Calculated properties

Compound, Space group, Case, experiment, Method, Result
K6CoS4, P63mc, -, -, r2SCAN meta-GGA, bulk modulus B_0 25 GPa
spinel CuInSnS4, Imma, -, "CuInSnS4 (alloy, Fd-3m): band gap = 1.58 eV (80 K, photoluminescence)", DD-r²SCANH with spin-orbit coupling, computed bandgap energy 1.3 eV
ilmenite AgSbO3, -, -, "optical gap = 2.5 eV (at room temperature, by spectroscopic ellipsometry, on a pressed pellet)", HSE06+D3, computed bandgap energy 1.9 eV
NdPtGe, I41md, -, -, r2SCAN meta-GGA, elastic shear modulus 35 GPa; Young's modulus (Y) 96 GPa
YB4, P4/mbm, -, -, anisotropic Eliashberg theory in r²SCAN, r2SCAN superconducting critical temperature from the anisotropic Eliashberg equations with any spin–orbit coupling (SOC) correction applied 0.0 K
Ag2ZnSnTeS3, Cm, -, -, HSE06 hybrid DFT, mean atomic volume 25 Å^3/atom
MgGa2S4, P-3m1, -, -, r²SCAN+rVV10, "lattice thermal conductivity along the a axis at room temperature from the Boltzmann transport equation with r2SCAN 25.21 W/(m K); lattice contribution to the thermal conductivity along b at room temperature (Boltzmann transport, r2SCAN meta-GGA) 25.21 W/(m K); κ_L along c at room temperature (r2SCAN-BTE) 2.74 W/(m K); phonon mean free path at which the normalized cumulative κ_L reaches 0.5 (BTE with r2SCAN, T = 300 K) 68.3 nm; direction-averaged phonon thermal conductivity of the isotopically pure crystal at room temperature from the Boltzmann transport equation with r2SCAN 18.24 W/(m K); proportion of heat-carrying phonon scattering due to four-phonon interactions in an r2SCAN BTE calculation at room temperature 6.9 %"
ordered GeTe0.5Se0.5, R3m, "temperature: 900, bands: hse06, carriers: electrons, doping: 19", -, strained cells' stresses (r²SCAN+rVV10), longitudinal modulus C_L as entered in AMSET 74 GPa
Mg2Mn3O8, P63mc, -, -, r²SCAN+U, elastic shear modulus 74 GPa; Young's modulus (Y) 192 GPa
Zr4FeN2, Cmcm, compare: mixture, -, RPBE, GGA-RPBE atomic volume 15.34 Å^3/atom; energy of formation E_f at the RPBE level -0.985 eV atom⁻¹; largest magnetic moment on any atom in GGA-RPBE 0.42 μ_B
LiCo2S4, Fd-3m, -, -, r2SCAN meta-GGA, computed bandgap energy 0.0 eV
Li5AlO4, Pmmn, -, -, Boltzmann equation in r²SCAN, "off-diagonal fraction κ_OD/κ_L at room temperature (BTE, r2SCAN) 7.74 %; κ_L,max/κ_L,min (r2SCAN, 300 K) 1.35; r2SCAN phonon thermal conductivity κ_ph in the direction of poorest heat conduction at room temperature 7.69 W/(m K); mean fractional phonon linewidth ⟨Γ/ω⟩ at room temperature from r²SCAN 2.3 %; r2SCAN BTE lattice thermal conductivity at room temperature, averaged over x, y and z 9.06 W/(m K)"